Calculated properties

orthorhombic Pb2CdSSe2 (space group Imm2) by SevenNet-l3i5 (machine-learned potential) -> average volume per atom 27 Å³/atom
MgSb2 (space group Pna21) by DFT-r2SCAN -> average volume per atom 36 Å³/atom
rhombohedral cobalt tin chloride (CoSnCl6) (space group R-3) by HSEsol -> average volume per atom 22 Å³/atom
CdSiP2 chalcopyrite, biaxially strained by -1.5% in the (001) plane by PET-OMat-S (machine-learned potential) -> average volume per atom 21 Å³/atom
dhcp Cu by DFT-PBEsol -> average volume per atom 11 Å³/atom; vs lab value: Cu (Fm-3m): volume 11.60 Å³/atom (diffraction)
ScSb3S6 (space group R-3) by SevenNet-l3i5 (machine-learned potential) -> average volume per atom 27 Å³/atom
monoclinic Pb2Sn2Se2TeS (space group Cm), uniaxially strained by +1.6% along [010] by DFT-HSE06 -> average volume per atom 29 Å³/atom
orthorhombic Al4NP3 (space group Amm2), external pressure of 8 GPa by MACE-MPA-0 (machine-learned potential) -> average volume per atom 17 Å³/atom
tetragonal zirconium titanium tantalum germanide (ZrTiTa2Ge2) (space group I4mm) by DFT-r2SCAN -> average volume per atom 18 Å³/atom
cubic Ti6PdIn intermetallic (space group Pm-3) by DFT-PBEsol -> average volume per atom 16 Å³/atom
orthorhombic sodium potassium gold arsenide (NaKAuAs) (space group Ama2) by PET-MAD-S 1.6 (machine-learned potential) -> average volume per atom 26 Å³/atom
tetragonal Au4In2SnBi3Sb2 (space group I-42m) by PET-MAD-S 1.6 (machine-learned potential) -> average volume per atom 27 Å³/atom